{"formula": "Cu-Au-Sn compound CuAuSn", "sg": "I4/mmm", "case": "(001) surface, 19.4 Å film", "xc": "LDA", "work function φ [eV]": 4.8}
{"formula": "Re-Fe compound ReFe3", "case": "(0001) film, about 10 Å thick ({0001} on the underlying hexagonal axes), with Ir for the outermost Fe", "xc": "PBE", "remark": "doubtful", "work function φ [eV]": 5.3}
{"formula": "2H-tantalum disulphide", "case": "sheet, 1 layer", "xc": "MS2", "work function φ [eV]": 6.0, "lab value": "TaS2 (P63/mmc): work function = 5.6 eV"}
{"formula": "4Hb-tantalum(IV) selenide", "case": "sheet, 2 layers", "xc": "LDA", "remark": "doubtful", "work function φ [eV]": 5.8}
{"formula": "In-Sn compound In3Sn2", "sg": "C2/m", "case": "(110) surface, 9.2 Å film", "xc": "PBE", "work function φ [eV]": 3.9}
{"formula": "ZrN", "case": "(10-10) film, about 8 Å thick", "xc": "r²SCAN+rVV10", "work function φ [eV]": 3.7}
{"formula": "molybdenum(IV) selenide", "case": "vanadium replacing molybdenum in a sheet, 14.3% V", "xc": "PBEsol", "work function φ [eV]": 5.4}
{"formula": "fcc cobalt metal(111)", "case": "8.1 Å film", "xc": "optB88-vdW", "work function φ [eV]": 5.0, "lab value": "Co (fcc, Fm-3m): work function = 5 eV"}
{"formula": "tantalum tungsten silicide TaW2Si6", "sg": "C2/m", "case": "(100) surface, 7.9 Å film", "xc": "PBEsol", "work function φ [eV]": 4.3}
{"formula": "zirconium titanium silicide ZrTiSi2", "sg": "Pmn2_1", "case": "(100) surface, 5.6 Å film", "xc": "optB88-vdW", "work function φ [eV]": 4.1}
{"formula": "L12 AuCu3(111)", "case": "6.6 Å film", "xc": "r²SCAN", "work function φ [eV]": 4.9}
{"formula": "TiSi", "sg": "Fm-3m", "case": "(110) surface, 9.0 Å film", "xc": "r²SCAN", "work function φ [eV]": 4.6}